Simulation summary

Q: What does SevenNet-l3i5+D3(BJ) (machine-learned potential) give for trigonal WMoS2Se2 (space group P3m1) (-1.2% (0001) biaxial strain)?
A: The minimum optical phonon frequency ω_min at the Γ point (imaginary modes negative) is 17.97 cm⁻¹.

Q: What does PBEsol give for monoclinic MgMnZnN3 (space group Cc) (+2.4% (100) biaxial strain)?
A: The calculated VBM–CBM gap is 0.0 eV.

Task: estimate the PET-OMat-S (machine-learned potential) result for trigonal Ru3Ir (space group P-3m1).
Answer: average volume per atom 14 Å³/atom

Task: estimate the r²SCAN result for monoclinic TaNb5Mo6Al4 (space group C2) (+1.2% (001) biaxial strain) (remark: doubtful).
Answer: DOS within ~0.4 eV of E_F 0.806 states/eV per atom

Q: What does r²SCAN+D3(BJ) give for gamma-silicon nitride?
A: The average volume per atom is 8 Å³/atom.
When Si3N4 (P63/m) is measured, the volume is 10.42 Å³/atom (diffraction).

Q: What does PET-MAD-S 1.6 (machine-learned potential) give for orthorhombic YScAlN3 (space group Imm2) (+3.6% (001) biaxial strain)?
A: The average volume per atom is 12 Å³/atom.

Task: estimate the PBEsol result for hexagonal Ti6VSiC4 (space group P-6m2).
Answer: average volume per atom 12 Å³/atom

Task: estimate the PBE result for cubic Co4TiAl3 (space group Im-3m) (in the Co4Al3Fe lattice).
Answer: calculated VBM–CBM gap 0.0 eV